Calculated properties

Crystal, Space group, System, Theory, Remark, Result, measured
WS2, -, two-dimensional (2D) nanosheet, PBE, -, conduction band minimum below the vacuum level 3.87 eV, -
HfSnSe4, "P-3m1, No. 164", at 3 GPa, PBE+D3(BJ), -, average volume per atom 23.2 Å³ per atom, -
ordered AlAs0.5P0.5, "P3m1, No. 156", -, HSEsol, -, calculated electronic band gap 2.35 eV, -
PbHgSSe, "R3m, No. 160", at 4 GPa, SevenNet-0 (machine-learned potential), -, average volume per atom 24.0 Å³ per atom, -
B2 CoGa, -, -, PET-MAD-S 1.6 (machine-learned potential), without LO-TO splitting, ω_max(Γ) 244 cm⁻¹, -
beta-SrSi2, I41/amd, +1.5% biaxial strain in the (110) plane, PBE, -, average volume per atom 23.5 Å³ per atom, unstrained SrSi2 (I41/amd): volume = 22.63 Å³/atom (diffraction)
hexagonal GeO2, -, -, PBE, -, total (electronic + ionic) dielectric constant 6.3, "GeO2 (phase not stated): static permittivity = 7.44 (in the basal plane, 298 K, infrared)"
β-Ge3N4, -, +1.2% biaxial strain in the (0001) plane, r2SCAN, doubtful, harmonic average of the effective mass of holes over crystal directions 3.415 m_0, -
BaLa3P3S, P-6m2, -, PET-OMat-S (machine-learned potential), -, E_form -1.43 eV/atom, -
ordered NaTa0.5Nb0.5O3, "R-3, No. 148", -, PBEsol, doubtful, harmonic average of the effective mass of holes over crystal directions 3.746 m_0, -
Hf3Nb2CN4, "R-3m, No. 166", -, r2SCAN, doubtful: it includes the strain energy of another functional's geometry, E_form -1.50 eV/atom, -
NaF, "Fm-3m, No. 225", on the lattice of AgF, PBEsol, -, isotropic shear modulus μ (Hill approximation) 19.86 GPa; E_VRH 45.81 GPa; elastic stiffness coefficient c11 40.15 GPa; elastic stiffness coefficient c12 12.94 GPa; elastic stiffness coefficient c44 25.60 GPa, "unstrained NaF (Fm-3m): shear modulus = 31 GPa (polycrystal, 298 K), C11 = 97 GPa, C44 = 28 GPa (single crystal); unstrained NaF (cubic, Fm-3m): Young's modulus = 77 GPa (293 K, polycrystal average from single-crystal data); unstrained NaF (rock-salt, Fm-3m): C12 = 25 GPa"